{"formula": "MnNb6O4", "sg": "P4/mmm", "xc": "DFT (r2SCAN)", "density [g/cm³]": 7.60, "cohesive energy [eV/atom]": 6.40, "states at Fermi level [per eV per atom]": 0.432}
{"formula": "Sc3RhO6", "sg": "R3", "xc": "hybrid DFT (HSE06)", "calculated least direct gap [eV]": 3.86, "calculated band gap with spin-orbit coupling [eV]": 3.81}
{"formula": "SnPO3Cl3", "sg": "P-1", "xc": "DFT (r2SCAN)", "mean voltage with Li down to 1.5 V [V]": 2.74, "capacity for Li down to 1.5 V [mAh/g]": 463, "change of volume with Li down to 1.5 V [%]": -9, "share of the capacity that fully reducing Sn could supply [%]": 76}
{"formula": "Be4SnS4", "sg": "I41md", "xc": "r2SCAN+rVV10", "net magnetic moment [μB per atom]": 0.00}
{"formula": "Mo3C2H", "sg": "P-6m2", "xc": "DFT (r2SCAN)", "volume [Å³ per atom]": 9.8}
{"formula": "Sc2Ta2N", "sg": "C2/m", "xc": "DFT (r2SCAN)", "formation energy [eV per atom]": -0.84}
{"formula": "MgAl3O", "sg": "P4/nmm", "xc": "DFT (r2SCAN)", "volume [Å³ per atom]": 13.7}
{"formula": "CrH3", "sg": "R-3c", "xc": "r2SCAN+rVV10", "energy above competing phases [meV/atom]": 106}
{"formula": "HgZnF4", "sg": "Cmc21", "xc": "DFT (r2SCAN)", "formation energy [eV per atom]": -2.03}
{"formula": "Ti2V4CoGa3", "sg": "R-3m", "case": "double counting: fixed, bands: pbesol, kelvin: 600", "xc": "PBEsol+DMFT at 600 K with a fixed double counting, paramagnetic", "paramagnet's gap by DMFT [eV]": 0.0, "mass enhancement by DMFT": 1.57, "electronic heat capacity coefficient γ by DMFT, per formula unit [mJ/(mol K²)]": 44.2, "paramagnet's largest lasting local moment along one axis by DMFT [μB]": 0.65, "largest instantaneous local moment along one axis by DMFT [μB]": 1.96}
{"formula": "CrMo5Te6", "sg": "Pm", "xc": "r2SCAN+rVV10", "largest atomic moment [μB]": 2.60, "magnetisation [T]": 0.00, "lead of parallel spins over the best other order [meV per magnetic atom]": -106.7}
{"formula": "SrTa3O4", "sg": "Cmmm", "xc": "DFT (r2SCAN)", "formation energy [eV per atom]": -2.44}
{"formula": "CsBi", "sg": "P212121", "xc": "hybrid DFT (HSE06)", "calculated band gap [eV]": 0.78}
{"formula": "Mg2SiO4", "sg": "Fddd", "xc": "DFT (r2SCAN)", "volume [Å³ per atom]": 13.7, "experiment": "Mg2SiO4 (Pnma): volume 10.34 Å³/atom (diffraction)"}
{"formula": "La2BN3", "sg": "P21/c", "xc": "the learned potential PET-MAD, at its own relaxed structure and not DFT's", "volume in a learned potential, at its own relaxed structure [Å³ per atom]": 14.49, "formation energy in a learned potential, at its own relaxed structures [eV per atom]": -1.465, "energy above rivals in a learned potential, at its own relaxed structures [meV per atom]": 120}
{"formula": "CoRh3O6", "sg": "R-3m", "xc": "r2SCAN+U", "volume [Å³ per atom]": 11.1}
{"formula": "Nd2PdPb", "sg": "Pnma", "xc": "DFT (r2SCAN)", "density [g/cm³]": 8.80, "states at Fermi level [per eV per atom]": 0.693}
{"formula": "Ag2Fe4S7", "sg": "P21", "xc": "DFT (r2SCAN)", "volume [Å³ per atom]": 21.3}
{"formula": "Cd3CoFeCr7S16", "sg": "P63mc", "xc": "hybrid DFT (HSE06)", "calculated least direct gap [eV]": 1.60}
{"formula": "Al2TiS4", "sg": "Pnma", "xc": "r2SCAN+rVV10", "net magnetic moment [μB per atom]": 0.00}
{"formula": "Mg2CoO4", "sg": "Cmmm", "xc": "r2SCAN+U", "largest atomic moment [μB]": 1.04, "magnetisation [T]": 0.00, "lead of parallel spins over the best other order [meV per magnetic atom]": -7}
{"formula": "La2ScGa", "sg": "I4/mmm", "xc": "DFT (r2SCAN)", "net magnetic moment [μB per atom]": 0.21}
{"formula": "GeV2O7", "sg": "P21/c", "xc": "r2SCAN+rVV10", "formation energy [eV per atom]": -2.30}
{"formula": "SbC2N2F5", "sg": "Cmcm", "xc": "hybrid DFT (HSE06)", "calculated least direct gap [eV]": 6.31}